At the vdW-DF-cx level, WMo$_{3}$S$_{8}$ (Imm2, orthorhombic) (+1.6% (010) biaxial strain, out-of-plane dimension fixed) shows an effective mass of electrons of 0.64 m0.

According to PBEsol, BiTiO$_{3}$ (R$\bar{3}$c, rhombohedral) (remark: without LO-TO splitting) has a highest-frequency Γ mode without LO–TO splitting of 642 cm⁻¹.

At the GLLB-SC level, In5AlSb6 (P-4m2) (at 6 GPa) shows a theoretical lowest direct band-gap energy E$_{dir}$ of 0.980 eV.

At the PBE+D3(BJ) level, trigonal Te (P3121) (+0.75% biaxial strain in the (11-20) plane) (remark: without LO-TO splitting) shows a highest-frequency Γ mode without LO–TO splitting of 126 cm⁻¹. In the lab, unstrained Te (crystalline tellurium (helical chains), P3121) shows a highest zone-centre phonon of 144 cm⁻¹ (Raman spectroscopy).

According to PBEsol, Cu$_{6}$Al$_{5}$ (C2/c, monoclinic) (under biaxial strain of +2% in the (001) plane) has a density of states within about 0.4 eV of the Fermi energy of 0.336 states/eV per atom, an energy relative to the unstrained structure of 4.682 meV atom⁻¹ and an average in-plane normal stress (+ tensile, − compressive) of 2.454 GPa.

According to PBE, HfSn3O8 (Cmmm) (-1% biaxial strain in the (001) plane) has a theoretical bandgap energy of 1.72 eV.

According to rev-vdW-DF2, CrNbS$_{2}$Se$_{2}$ (P2/m, monoclinic) (+2.4% uniaxial deformation along [010], cell otherwise fixed) has a ⟨d$_{NN}$⟩ of 2.439 Å, a shortest bond length from Se to its first coordination sphere of 2.509 Å and a distance from selenium to the furthest atom in its first coordination sphere of 2.608 Å.

According to PBEsol, Cd$_{4}$MgTe$_{5}$ (R3m, rhombohedral) has a direction-averaged hole mass m$_{h}$ (harmonic mean) of 0.191 m0.

At the PBEsol level, ZrSiC$_{2}$ (P6$_{3}$mc, hexagonal) (remark: doubtful: it includes the strain energy of another functional's geometry) shows a ΔH$_{f}$ of 0.03 eV atom⁻¹.

At the LDA level, NiAs-type MoN (P6$_{3}$/mmc, hexagonal) (uniaxial strain ∥ [0001]: +2.4%) shows a volume of 9.8 Å3/atom. Measurements on unstrained MoN (P63mc) find a volume of 10.01 Å³/atom (diffraction).

According to PBEsol, FePt$_{3}$ (P4/mmm, tetragonal) (under biaxial strain of +1.5% in the (001) plane) has a volume of 14.5 Å3/atom. Experimentally, unstrained FePt3 (Pm-3m) has a volume of 14.42 Å³/atom (diffraction).

At the LDA level, InAl$_{2}$GaAs$_{3}$Sb (P1, triclinic) (P1 site ordering, fraction of unlike pairs = 58%) (remark: doubtful: it includes the strain energy of another functional's geometry) shows a ΔH$_{f}$ of -0.30 eV atom⁻¹.